First-principles data

crystal & symmetry & theory & remark & result & expt. \\
\hline
KPF$_6$ & R$\bar{3}$ & hybrid DFT (HSE06) & - & calculated E$_{gap}$ 10.1 eV & - \\
Ca$_2$I$_2$O$_7$ & C2/m & DFT (r2SCAN) & - & net magnetic moment μ 0.0 μ_B/atom & - \\
AlHTe & Pca2$_1$ & hybrid DFT (HSE06) & - & calculated E$_g$^dir 3.92 eV; density 3.16 g/cm³; decomposition energy ΔE$_d$ (compound minus competing phases) 31 meV per atom & - \\
AlPO$_4$ & I$\bar{4}$ & AFQMC on cohesion (against r2SCAN) & - & AFQMC correction to the cohesive energy 0.00 eV/atom & - \\
Mn$_2$Sr$_2$SbAs$_3$ & Imm2 & r2SCAN+rVV10 & - & site magnetic moment (max.) 3.93 μ_B; energy change from FM to the most stable non-FM ordering -449.9 meV per magnetic atom & - \\
Fe$_2$ReTaB$_2$ & Pmn2$_1$ & DFT (r2SCAN) & - & net magnetic moment μ 0.0 μ_B/atom & - \\
LaGdPdTe3 & Cmcm & DFT (r2SCAN) & - & atomic volume 29 Å^3/atom & - \\
HgTlCl$_3$ & Pnma & r2SCANh & - & calculated E$_{gap}$ 3.8 eV & band gap = 2.74 eV (single crystal, 292 K, optical absorption edge) \\
Ba$_3$SiO$_3$ & P4/nbm & DFT (r2SCAN) & - & density 5.31 g/cm³; cohesion energy 5.26 eV/atom & - \\
Bi$_2$SrBaLi$_2$ & P$\bar{3}$m1 & DFT (r2SCAN) & - & density 5.77 g/cm³; decomposition energy ΔE$_d$ (compound minus competing phases) 2 meV per atom; cohesion energy 2.94 eV/atom & - \\
Cs$_2$GeBr$_6$ & Fm$\bar{3}$m & hybrid DFT (HSE06) & - & calculated E$_g$^dir 1.79 eV & - \\
ReBaO$_3$ & Pm$\bar{3}$m & r2SCAN linear response, Monte Carlo & - & Néel temperature from linear-response theory 1118 K & - \\
Mo$_6$CaSe$_2$S$_6$ & R$\bar{3}$ & DFT (r2SCAN) & - & ΔE$_f$ -1.0 eV/atom & - \\
UY$_2$O$_6$ & P$\bar{3}$m1 & DFT (r2SCAN) & - & net magnetic moment μ 0.0 μ_B/atom & - \\
FeBiLaNaO$_6$ & P2$_1$ & r2SCAN+U & - & net magnetic moment μ 0.0 μ_B/atom & - \\
rhombohedral MnHgO$_3$ & - & DFT (r2SCAN) & - & K$_0$ 205 GPa & - \\
delta-SnAu & P6$_3$/mmc & DFT (r2SCAN) & - & density 11.39 g/cm³; decomposition energy ΔE$_d$ (compound minus competing phases) -43 meV per atom; cohesion energy 3.47 eV/atom; D(E$_F$) 0.32 per eV per atom & density = 11.6 g/cm³ (NiAs type) \\
Pt$_3$EuCa$_2$P$_3$ & P$\bar{6}$2m & r2SCAN+rVV10 & the magnetic order is undecided & net magnetic moment μ 0.7 μ_B/atom & - \\
LiBO$_2$ & P2$_1$ & DFT (r2SCAN) & - & K$_0$ 58 GPa & - \\
Ag$_3$Pd$_2$Mg$_4$Gd & I4/m & DFT (r2SCAN) & - & density 7.11 g/cm³; decomposition energy ΔE$_d$ (compound minus competing phases) 45 meV per atom; cohesion energy 3.16 eV/atom; D(E$_F$) 0.33 per eV per atom & - \\
Al$_2$K$_2$Sb$_2$O$_7$ & P$\bar{3}$m1 & DFT (r2SCAN) & - & density 3.64 g/cm³; decomposition energy ΔE$_d$ (compound minus competing phases) -44 meV per atom; cohesion energy 4.94 eV/atom & - \\
TmNaO$_2$ & C2/c & DFT (r2SCAN) & - & density 7.21 g/cm³; decomposition energy ΔE$_d$ (compound minus competing phases) -136 meV per atom & - \\
AlLiSi$_2$O$_6$ & Ibam & DFT (r2SCAN) & - & ΔE$_f$ -3.0 eV/atom & AlLiSi2O6 (spodumene, C2/c): formation enthalpy = -3053.5 kJ/mol (298.15 K) \\
Li$_2$Se & F$\bar{4}$3m & DFT (r2SCAN) & - & density 3.10 g/cm³; decomposition energy ΔE$_d$ (compound minus competing phases) 218 meV per atom; cohesion energy 3.11 eV/atom & Li2Se (Fm-3m): density = 2.91 g/cm³, cohesive energy = 3.34 eV per atom (heats of formation) \\